Computed values

formula & symmetry & case & experiment & theory & remark & result \\
\hline
Be$_{2}$Si$_{2}$PAs$_{3}$ & C2 & - & - & r2SCAN-L & - & ΔE$_{f}$ -0.30 eV per atom \\
Ga$_{2}$AlN$_{3}$ & P3m1 & at 20 GPa & Ga2AlN3 (alloy, P63mc): band gap 4.09 eV (film, photoluminescence peak) & QSGW & - & calculated energy gap 5.17 eV \\
MgIn$_{2}$SnAs$_{4}$ & I-42m & +1.5% (001) biaxial strain & - & PBEsol & - & volume 28.2 Å^3/atom \\
W$_{4}$GeSi$_{7}$ & P4mm & - & - & r2SCAN+SOC & - & ΔE$_{f}$ -0.22 eV per atom \\
SrCa$_{2}$Sb$_{2}$ & P-3m1 & - & - & HSE06 & - & calculated energy gap 1.73 eV \\
In4Al3Sb6As & R3m & - & - & SCAN+rVV10 & - & volume 31.1 Å^3/atom \\
Cd$_{2}$Hg$_{3}$STe$_{4}$ & Cm & uniaxially strained by -1.6% along [010] & - & PBEsol0+SOC & - & calculated energy gap 0.69 eV \\
Ti$_{3}$VW$_{2}$Rh$_{3}$Ga$_{3}$ & Imm2 & - & - & MACE-MPA-0 (machine-learned potential) & not the ground state & ΔE$_{f}$ -0.32 eV per atom \\
CaPdZn & Imma & - & - & PET-OMat-S (machine-learned potential) & - & lowest ω$_{opt}$(Γ) (< 0 if imaginary) 78.60 cm-1 \\
Cu2Ge4SbAs5 & Cm & - & - & HSE06 & - & density of states within about 0.4 eV of the Fermi energy 0.106 states/eV per atom; CuGe$_{2}$As$_{3}$–CuGe$_{2}$Sb$_{3}$ mixing energy (Imm2 endmembers as reference) 22.48 meV per atom \\
Fe$_{4}$TiSi$_{3}$ & P4/mmm & - & - & PBEsol & - & ΔE$_{f}$ -0.74 eV per atom \\
CsCaP & P4/nmm & (001) plane strained biaxially by +1%, remaining dimensions unchanged & - & r2SCAN+D4 & - & static ε$_{r}$ 11.8 \\
Ga$_{4}$PAs$_{2}$Sb & P-4m2 & - & - & r2SCAN & - & CBM effective mass 0.06 m0 \\
Au3Co2NiO6 & C2/m & - & - & r2SCAN+rVV10 & not the ground state & density of states within about 0.4 eV of the Fermi energy 0.350 states/eV per atom; degree of spin polarisation around E$_{F}$ 34.61 %; largest single-site spin moment (m$_{max}$) 1.413 μ_B \\
CsPbSb & P3m1 & - & - & r2SCAN & - & volume 43.4 Å^3/atom \\
Ba$_{3}$IrO$_{6}$ & C2/m & - & - & PBEsol+SOC & not the ground state & net magnetic moment μ 0.23 Bohr magnetons per atom \\
L12 TiAl$_{3}$ & - & - & TiAl3 (tI8, I4/mmm): bulk modulus 105.6 GPa (polycrystal, average of single-crystal constants) & r2SCAN & - & bulk modulus B$_{0}$ 116 GPa \\
ZrTiO$_{4}$ & C2 & -3% (001) biaxial strain & unstrained ZrTiO4 (alloy, Pbcn): band gap 3.65 eV (diffuse reflectance at room temperature) & SCAN & - & calculated minimum vertical band gap 3.156 eV \\
Ga$_{3}$SbNAs$_{3}$ & Pmm2 & in the unit cell of Ga$_{3}$AlNAs$_{3}$ & - & r2SCAN & without LO-TO splitting & maximum zone-center phonon frequency (no LO-TO splitting) 443 cm-1 \\
SrLu$_{2}$Se$_{4}$ & Fd-3m & - & - & r2SCAN+D3(BJ) & doubtful: it includes the strain energy of another functional's geometry & ΔE$_{f}$ -2.10 eV per atom \\
Ba$_{2}$Ta$_{2}$Se$_{2}$OF$_{2}$ & I4/mmm & - & - & MACE-MPA-0 (machine-learned potential) & - & volume 20.2 Å^3/atom \\
Ag$_{4}$IrCu & I422 & - & - & rev-vdW-DF2 & - & volume 16.9 Å^3/atom \\
Hf$_{2}$Se$_{3}$Te & P3m1 & - & - & r2SCAN+D3(BJ) & - & volume 26.6 Å^3/atom \\
Zr3GeO8 & I-42m & -1% biaxial strain in the (110) plane & - & PBEsol & - & lowest ω$_{opt}$(Γ) (< 0 if imaginary) 130.9 cm-1; average electronic part of the relative permittivity 5.254; isotropically averaged refractive index n(λ → ∞) 2.292 \\
Bi2OSe2 & Cmc21 & - & - & PET-OMat-S (machine-learned potential) & - & bulk modulus B$_{0}$ 33 GPa \\
ZrSe$_{2}$I$_{2}$ & C2/m & +1% (001) biaxial strain & - & DD-r2SCANH & - & calculated energy gap 2.37 eV \\
MgScNO & P4/mmm & - & - & vdW-DF3-opt1 & - & calculated minimum vertical band gap 0.826 eV \\
Ta$_{2}$PdSi$_{2}$ & Immm & - & - & mBEEF & - & ΔE$_{f}$ -0.54 eV per atom \\
CdP2O6 & P-31m & - & - & r2SCAN & without LO-TO splitting & maximum zone-center phonon frequency (no LO-TO splitting) 898 cm-1 \\
TaPd$_{2}$ & Cmcm & - & - & HISS & doubtful & calculated energy gap 0.00 eV \\
Ag2ZnSiSe2S2 & C2 & - & - & MS-PBEl & - & ΔE$_{f}$ -0.38 eV per atom \\
InAl$_{4}$SbAs$_{4}$ & R3m & - & - & MS2 & - & directional harmonic mean hole mass ⟨1/m$_{h}$*⟩⁻¹ 0.282 m0 \\